Computed values

1. ZrNbCN (R3m): GGA-PBEsol volume 11.5 Å³/atom
2. body-centered cubic molybdenum: EAM (force field) volume 15.6 Å³/atom; vs observed: volume 15.58 Å³/atom (diffraction)
3. ZrBr4 (zirconium tetrabromide) (P2/c): PBE+D3(BJ) volume 32.3 Å³/atom
4. ScInGaN3 (Cm): PET-OMat-S (machine-learned potential) volume 14.0 Å³/atom